DFT results

When In2HgTe2 (space group P2_1/m, No. 11) is calculated with LDA, the DOS within ~0.2 eV of E_F is 0.375 states/eV per atom.
When ilmenite-type ZnSiO3 (space group R-3) (at 5 GPa) is calculated with r²SCAN+D3(BJ), the theoretical minimum direct band gap is 5.281 eV.
We ran revTPSS on RbBrF2 (space group P6_3/mmc, No. 194) (+2% (0001) biaxial strain) and found that its E_strained − E_unstrained is -0.266 meV per atom and its mean in-plane normal stress in the tension-positive convention is 0.325 GPa.
When Mg2CdO3 (space group P4_2/mmc, No. 131) is calculated with PBEsol (remark: without LO-TO splitting), the highest phonon wavenumber at q = 0 (without LO–TO splitting) is 665 1/cm.
When Sc2Se3 (space group Immm) (+1% uniaxial strain along [010]) is calculated with r²SCAN, the E_strained − E_unstrained is 0.975 meV per atom and the uniaxial stress σ (positive in tension) is 1.324 GPa.
When Mg5SSe4 (space group I4/mmm, No. 139) is calculated with SevenNet-l3i5 (machine-learned potential) (remark: without LO-TO splitting), the highest phonon wavenumber at q = 0 (without LO–TO splitting) is 285 1/cm.
We ran r²SCAN on BaMg4Sn2Si (space group P4/mmm, No. 123) and found that its mean atomic volume is 26.3 Å³ per atom.
We ran PBEsol on infinite-layer CaCuO2 (-1.6% (110) biaxial strain) and found that its DOS within ~0.2 eV of E_F is 0.174 states/eV per atom, its mean carrier speed at the Fermi energy is 6.710 10⁵ m/s, its isotropically averaged Drude plasma energy is 4.418 eV, its direction-averaged resistivity scaling figure of merit (ρ_0λ) is 17.82 10⁻¹⁶ Ω m², its E_strained − E_unstrained is 5.148 meV per atom and its mean in-plane normal stress in the tension-positive convention is -4.640 GPa.
Experiment gives CaMoO4 (I41/a) a highest zone-centre phonon of 877 cm⁻¹ (Raman spectroscopy). We ran PET-OMat-S (machine-learned potential) on calcium molybdate (CaMoO4) (space group P2_1/c, No. 14) (remark: without LO-TO splitting) and found that its highest phonon wavenumber at q = 0 (without LO–TO splitting) is 899 1/cm.
We ran HSE06 on Ba2Au (space group P-3m1, No. 164) and found that its minimum optical phonon frequency ω_min at the Γ point (imaginary modes negative) is 57.01 1/cm.
When ScAu2Zn (space group Fm-3m, No. 225) is calculated with r²SCAN, the mean atomic volume is 17.4 Å³ per atom.
We ran MACE-MPA-0 (machine-learned potential) on VRhSb (space group F-43m, No. 216) and found that its minimum optical phonon frequency ω_min at the Γ point (imaginary modes negative) is 144.9 1/cm.
We ran PBEsol on CsMgZn3As3 (space group Pmm2, No. 25) and found that its mean atomic volume is 23.3 Å³ per atom.
When Mg2Cd3S3Se2 (space group R3m, No. 160) is calculated with HSE06, the minimum optical phonon frequency ω_min at the Γ point (imaginary modes negative) is 28.91 1/cm.
In the lab, unstrained PbO2 (P42/mnm) shows a highest zone-centre phonon of 653 cm⁻¹ (Raman). We ran r²SCAN on beta-lead dioxide (+1.5% uniaxial deformation along [100]) (remark: without LO-TO splitting) and found that its highest phonon wavenumber at q = 0 (without LO–TO splitting) is 636 1/cm.
We ran HLE16 on Sc2GaN3 (space group I4/mmm) and found that its theoretical VBM–CBM gap is 0.80 eV.